DFT results

## orthorhombic Mo2CuRh (Pmm2)
HSE06 results
remark: doubtful: it includes the strain energy of another functional's geometry
heat of formation: 0.1 eV/atom

## Hg4SSe2Te (I-42m)
PBEsol results
remark: without LO-TO splitting
highest optical phonon frequency at Γ: 241 cm-1

## trigonal Mg2Cd2SSe3 (P3m1), +1% (11-20) biaxial strain
r2SCAN results
remark: without LO-TO splitting
highest optical phonon frequency at Γ: 351 cm-1

## orthorhombic CdVAlO4 (Imma)
HSE06 results
volume: 11 Å3/atom

## alpha-copper indium diselenide
LDA results
volume: 23 Å3/atom
experiment: volume 24.26 Å³/atom (diffraction)

## rhombohedral Ta2CuAl3 (R-3m)
MACE-MPA-0 (machine-learned potential) results
lowest zone-centre optic mode frequency (negative when imaginary): 87.37 cm-1

## BaSr3O4 (Pm-3m), -1% biaxial strain in the (001) plane
SevenNet-0 (machine-learned potential) results
energy relative to the unstrained structure: 1.801 meV atom⁻¹
avg. in-plane stress (+ = tension): -1.565 GPa

## cubic MgRuTe (F-43m)
PET-MAD-S 1.6 (machine-learned potential) results
polycrystalline longitudinal elastic wave velocity vl: 4.415 km/s
polycrystalline shear wave velocity: 2.128 km/s
θD from elastic constants: 262.8 K

## SrThBr6 (R-3)
HSE06+BSE results
remark: doubtful
Eb^exc of the direct-exciton ground state: 1.614 eV
lowest bright exciton energy: 4.006 eV
index of refraction at 589 nm (excitons included): 1.972

## rhombohedral MgCdO2 (R-3m)
PBEsol results
lowest zone-centre optic mode frequency (negative when imaginary): 154.3 cm-1
mean high-frequency relative permittivity: 4.751
long-wavelength index of refraction (isotropic average): 2.180

## rhombohedral LiSnAs (R-3m), -2% (10-10) biaxial strain
HSE06 results
theoretical band gap: 0.0 eV

## TiVSi2 (P2/m)
PET-OMAD-S (machine-learned potential) results
bulk elastic modulus: 153 GPa